Compound, Space group, Case, experiment, Theory, Volume [A^3/atom]
InAlSb2, R3m, +0.75% biaxial strain in the (0001) plane, -, LDA, 32
Cd2HgSe3, Imm2, -, -, mBEEF, 29
VSeBr, P21/m, at 4 GPa, -, r²SCAN+D3(BJ), 21
Rb3BAs2, "C2/c, #15", pressurized to 3 GPa, Rb3BAs2 (C2/c) at ambient pressure: volume = 34.62 Å³/atom (diffraction), MS0, 31